Calculated properties

r2SCAN+rVV10 gives In$_{24}$PdAs$_{7}$Se$_{24}$ (P1, #1) an atomic volume of 28.7 Å3/atom. r²SCAN predicts that the TaLaON$_{2}$ (110) surface (Fmmm, #69) has an IP of 4.82 eV. r²SCAN gives AlMgH$_{5}$ (C222$_{1}$, #20) a density ρ of 1.50 g/cm³, a formation energy with respect to competing phases of 9 meV atom⁻¹ and a cohesive energy of 2.57 eV atom⁻¹. r²SCAN predicts that the AgIr$_{7}$Co$_{24}$Sc$_{16}$ (10$\bar{1}$) surface (C2/m, #12) has a surface energy σ of 2.03 J/m2. r²SCAN gives ScHf5Si4 (P4/m) a calculated bandgap energy of 0.00 eV. HSE06 predicts that TmLiSiO$_{4}$ (Pnma, #62) (remark: 4f levels left out) has a calculated bandgap energy of 6.68 eV. r²SCAN predicts that La$_{8}$Si$_{8}$CO$_{28}$ (P1, #1) (no spin) has a density ρ of 5.01 g/cm³ and a cohesive energy of 6.77 eV atom⁻¹. r2SCAN+rVV10 predicts that In$_{2}$Sr$_{3}$P$_{4}$ (Pnnm, #58) has a formation energy per atom of -1.02 eV atom⁻¹. r²SCAN gives GaAu$_{11}$Ba (C2/m, #12) a formation energy per atom of -0.25 eV atom⁻¹. the RPA on formation and cohesion (on r2SCAN's orbitals) predicts that CoZrP (Pnma, #62) (remark: from hcp Zr and ferromagnetic hcp Co) has a RPA-calculated E$_{form}$ of -1.18 eV atom⁻¹. r²SCAN predicts that the Zr$_{2}$ScSi$_{2}$ (100) surface (P4/mbm, #127) has a surface energy σ of 1.89 J/m2. r2SCAN+rVV10 predicts that Cu$_{4}$Ca$_{3}$Ge$_{4}$ (Immm, #71) has a B$_{0}$ of 82 GPa. r²SCAN predicts that Y$_{2}$CaO$_{4}$ (Fd$\bar{3}$m, #227) has an atomic volume of 15.8 Å3/atom. an optimally tuned hybrid with spin-orbit coupling predicts that WLi$_{4}$O$_{5}$ (I4, #79) has a calculated bandgap energy of 5.62 eV. Experimentally, WLi4O5 (P-1) has a band gap of 4.12 eV (powder, UV-Vis diffuse reflectance). r²SCAN predicts that a neutral O vacancy in NbTi$_{2}$O$_{6}$ (P4$_{2}$/mnm, #136) has a vacancy-induced change in total magnetic moment of 2.22 Bohr magnetons. HSE06 gives In$_{2}$CuAsTe$_{2}$ (I$\bar{4}$m2, #119) a formation energy per atom of -0.40 eV atom⁻¹. r²SCAN predicts that Zn$_{2}$CuPd$_{6}$ (P4$_{2}$/mnm, #136) has a density ρ of 10.86 g/cm³, a formation energy with respect to competing phases of -2 meV atom⁻¹, a cohesive energy of 3.85 eV atom⁻¹ and a total density of states (TDOS) at E$_{F}$ of 0.21 per eV per atom. r²SCAN gives YBO$_{3}$ (Cmcm, #63) an energy of the self-trapped hole level above the valence band maximum of 2.09 eV, an energy gain upon hole self-trapping of 0.64 eV and a depth of the self-trapped hole level on O of 2.09 eV. r2SCAN+rVV10 gives Sn$_{2}$La$_{4}$O (I4/mmm, #139) a maximum local moment m$_{max}$ of 0.17 Bohr magnetons, a magnetization of 0.08 T and an absolute spin polarisation at the Fermi level of 48 %. r2SCAN+rVV10 gives the Bi$_{4}$Y$_{5}$Te (310) surface (I4/m, #87) a surface energy σ of 0.65 J/m2. r2SCAN's harmonic phonons, and in part a learned potential's expansion of a structure that it relaxed and DFT didn't gives MgZrO3 (R3c) a band-gap ZPR with r2SCAN phonons of -765 meV, a band gap renormalization at 300 K relative to the static lattice (r2SCAN phonons) of -891 meV and a rate of band-gap change with temperature around 300 K, using r2SCAN lattice dynamics of -0.842 meV/K. r²SCAN predicts that the Mg$_{3}$Si$_{4}$O$_{12}$ (010) surface (Cc, #9) has a surface energy σ of 1.68 J/m2. r²SCAN gives V$_{3}$Sb$_{4}$ (C2/m, #12) a B$_{0}$ of 57 GPa. TASK gives Sr$_{2}$Si$_{5}$N$_{8}$ (Pmn2$_{1}$, #31) a calculated smallest vertical gap minus fundamental gap at the TASK level of 0.00 eV. r2SCAN, from the Fermi surface gives Al$_{5}$Co$_{6}$Ta (Cmmm, #65) a ⟨ħω_p⟩ of 3.80 eV. PBEsol predicts that Ti$_{2}$Ge$_{3}$Si (C222$_{1}$, #20) has a density ρ of 6.28 g/cm³, a formation energy with respect to competing phases of 14 meV atom⁻¹ and a total density of states (TDOS) at E$_{F}$ of 0.38 per eV per atom. r2SCAN, against HSE06's band edges predicts that Rh incorporated on the Ti sublattice in β-Ti$_{4}$Bi$_{2}$O$_{11}$ has a donor depth below E$_{c}$ of 2.26 eV, an energy of the defect's acceptor level (E$_{VBM}$ = 0) of 1.51 eV and a depth of the defect's deepest level from the nearer band edge of 1.51 eV. PBEsol gives Ti8Si (C2/m) a formation energy per atom of -0.15 eV atom⁻¹. r²SCAN gives Zr$_{4}$SiAs (P4/mcc, #124) a calculated bandgap energy of 0.00 eV. r²SCAN predicts that Sn$_{3}$CuCa (Cmmm, #65) has an atomic volume of 25.0 Å3/atom. HSE06 predicts that ScYSrTe$_{4}$ (P2/m, #10) has a formation energy per atom of -1.65 eV atom⁻¹. HSE06 predicts that ZrBaO$_{3}$ (I4/mcm, #140) has a calculated minimum direct band gap of 4.73 eV, a calculated band gap in the presence of spin-orbit coupling of 4.70 eV, a density ρ of 6.23 g/cm³ and a formation energy with respect to competing phases of -48 meV atom⁻¹. When ZrBaO3 (Pm-3m) is measured, the band gap is 5.02 eV (powder, diffuse reflectance). When ZrBaO3 (cubic perovskite, Pm-3m) is measured, the smallest direct gap is 4.89 eV (UV-visible transmittance). When ZrBaO3 (cubic, Pm-3m) is measured, the density is 6.26 g/cm³ (theoretical density).